First-principles data

- Ba1 O6 Pb1 Ru2 (Imm2, No. 44): SCAN net magnetic moment μ 0.40 Bohr magnetons per atom
- Al2 Ga2 N3 P1 (Pm, No. 6): PET-OMAD-S (machine-learned potential) volume per atom 12.9 Å³/atom
- Fe2 Mn2 Ni5 Pt1 (P4mm, No. 99), -0.5% uniaxial strain along [001]: r2SCAN+rVV10 calculated band-gap energy 0.00 eV
- Ag2 As2 Ce1 (P-3m1, No. 164): GGA-PBE (remark: without LO-TO splitting) ω_max(Γ) 166 cm^-1
- orthorhombic barium titanium oxide, +2% biaxial strain in the (010) plane, other dimensions held: PET-OMAD-S+D3(BJ) (machine-learned potential) E_strained − E_unstrained 10.63 meV per atom, mean in-plane stress σ∥ (positive = tensile) 6.462 GPa
- ordered In0.5Ga0.25Al0.25N (Cm, No. 8), +1.5% uniaxial strain along [100]: GFN1-xTB (tight binding) volume per atom 14.9 Å³/atom
- Rh1 Zr1 (Pm-3m, No. 221): SevenNet-0 (machine-learned potential) elastic stiffness c11 156.6 GPa, elastic stiffness c12 168.5 GPa, elastic stiffness c44 31.91 GPa
- cubic RbNiF3 (Pm-3m), on the lattice of KNiF3: r²SCAN net magnetic moment μ 0.00 Bohr magnetons per atom; vs experiment: unstrained RbNiF3 (6H, P63/mmc): saturation moment per atom = 0.152 μB
- A15 Ta3Au (Pm-3n, No. 223), -1.5% biaxial strain in the (110) plane: WC average DOS within approximately ±0.2 eV of the Fermi level 1.334 states/eV per atom
- O3 Rb2 Sn2 (R-3m, No. 166), on the lattice of K2Sn2O3: r²SCAN lowest zone-center optical phonon frequency (negative if imaginary) 67.53 cm^-1
- Cd2 Hg2 O3 Te1 (P4/mmm, No. 123): MACE-MPA-0 (machine-learned potential) formation energy from the elements -0.41 eV/atom
- WMo (Ama2), +0.8% biaxial strain in the (010) plane: MACE-MPA-0 (machine-learned potential) E_strained − E_unstrained 1.670 meV per atom, mean in-plane stress σ∥ (positive = tensile) 2.057 GPa
- S (sulphur) (R-3, No. 148): HSE06@PBE calculated band-gap energy 2.91 eV; vs experiment: S (native sulfur, Fddd): band gap = 2.6 eV (approximate)
- PbRu2HfO6 (P4/mmm): BLYP calculated band-gap energy 0.00 eV
- Al2 Lu1 O6 Sc1 (P-3m1, No. 164): WC (remark: doubtful: it includes the strain energy of another functional's geometry) formation energy from the elements -3.41 eV/atom
- PtCdC2 (P4/nmm): GGA-PBE volume per atom 13.9 Å³/atom
- SrFI (P4/nmm): LDA (VWN) reciprocal of the direction-averaged inverse hole effective mass 0.824 m₀
- ordered Pd2Ge0.5Si0.5 (P-6, No. 174): LAK calculated band-gap energy 0.00 eV
- Al1 B1 P2 (P-4m2, No. 115): GGA-PBEsol lowest zone-center optical phonon frequency (negative if imaginary) 178.4 cm^-1
- Hg1 Se1 Te2 Zn2 (P3m1, No. 156): PBE+D3 volume per atom 28.4 Å³/atom
- O4 Sn1 Te1 (Cmmm, No. 65): GGA-PBEsol conduction-band effective mass 0.43 m₀
- GeSnS3Se (P3m1): r2SCAN+D3(BJ) formation energy from the elements -0.37 eV/atom
- PbHgBr4, sheet: GGA-PBEsol avg. NN distance rNN 2.858 angstrom, thickness excluding van der Waals radii 3.326 angstrom, a-axis lattice constant 4.176 angstrom, unit cell dimension b 7.340 angstrom, mean distance between the lead site and the 6 closest atoms 3.014 angstrom
- Ga1 N2 Y1 (P3m1, No. 156), +1.2% biaxial strain in the (0001) plane: GGA-PBEsol volume per atom 14.8 Å³/atom
- CrMn2SbO6 (P21/c): PBE+U largest local spin magnetic moment μ_spin 4.620 Bohr magnetons; vs experiment: ordered moment = 4.8 μB (for Mn, 2 K, neutron powder diffraction)
- Bi1 S3 Sb1, freestanding sheet: HSE06@PBE calculated band-gap energy 1.40 eV
- Lu1 O3 Y1 (P3m1, No. 156): PET-OMAD-S (machine-learned potential) volume per atom 12.9 Å³/atom
- Cd1 H2 Li1 (P4/mmm, No. 123), at 5 GPa: vdW-DF-cx volume per atom 10.6 Å³/atom
- ordered PbS0.4Se0.6 (R-3m, No. 166), +1.5% uniaxial strain along [11-20]: DFT-LDA E_strained − E_unstrained 1.219 meV per atom, applied uniaxial stress (σ > 0 for tension) 1.003 GPa
- HfMoCSi (R3m): r²SCAN formation energy from the elements -0.42 eV/atom
- SnSSe, sheet: r2SCAN+rVV10 (remark: doubtful) electron affinity χ 5.18 eV
- Mo1 Pt1 Te4 (P-6m2, No. 187): LDA (VWN) average DOS within approximately ±0.2 eV of the Fermi level 0.492 states/eV per atom